Simulation summary

| compound | space group | system | theory | remark | result | measured |
|---|---|---|---|---|---|---|
| Ga2TeSe | P3m1 | - | r2SCAN+D3(BJ) | - | me* 0.12 m_e | - |
| WSSe | P-3m1 | - | PBE+D3(BJ) | - | mean atomic volume 18.6 Å³ per atom | - |
| Bi₄Sb₂S₉ | - | 2D slab | rev-vdW-DF2 | - | E_vac − E_VBM 6.17 eV | - |
| ordered Ga₀.₅Al₀.₅Sb(010) | #8 | 11.0 Å thick film | WC | - | workfunction 4.29 eV | - |
| VScTe₁₀ | #38 | - | PBE+D3(BJ) | - | mean atomic volume 30.9 Å³ per atom | - |
| filled skutterudite Ru₄LaP₁₂ | - | Ir_{Ru} center, 1-in-8 replacement | GGA-PBEsol | - | average DOS within approximately ±0.4 eV of the Fermi level 0.181 states/eV per atom | - |
| YCl (yttrium monochloride) | #166 | - | LDA | - | mean atomic volume 25.5 Å³ per atom | - |
| ordered Hf₀.₂₅Zr₀.₂₅Ti₀.₅O₂ | #82 | - | r²SCAN | - | calculated bandgap 3.59 eV | - |
| CdZnO2 | Pmn21 | (100) surface, 10.2 Å film | HSE06@PBE | - | EA 5.01 eV | - |
| NiFeB₂(010) | #38 | 7.1 Å thick film | RPBE | - | average DOS within approximately ±0.2 eV of the Fermi level 0.520 states/eV per atom; spin polarization around the Fermi energy -13.70 %; largest atomic spin magnetic moment 2.135 Bohr magnetons | - |
| ordered In₀.₅Ga₀.₅N | #156 | - | HSE06@PBE | - | calculated minimum direct band gap 1.333 eV | In0.5Ga0.5N (alloy, wurtzite, P63mc): band gap 1.75 eV (film, 295 K, optical absorption) |
| fcc palladium | - | - | WC | doubtful | average DOS within approximately ±0.4 eV of the Fermi level 1.676 states/eV per atom | - |
| ScLiTe₄ | #14 | - | PET-OMAD-S (machine-learned potential) | - | bulk modulus B0 33 GPa | - |
| chalcopyrite CuInSe2 | I-42d | (110) surface, 4.1 Å film | PBE+D3(BJ) | - | calculated bandgap 1.25 eV | bulk CuInSe2 (I-42d): band gap 1.04 eV (298 K) |
| WMoS2Se2 | Pm | - | PBE+D3(BJ) | - | a 5.560 Å; b-axis length 3.214 Å; c-axis lattice parameter 12.48 Å | - |
| ordered SnPtSe₁.₅S₂.₅ | - | 2D slab | rev-vdW-DF2 | - | heat of formation -0.35 eV per atom | - |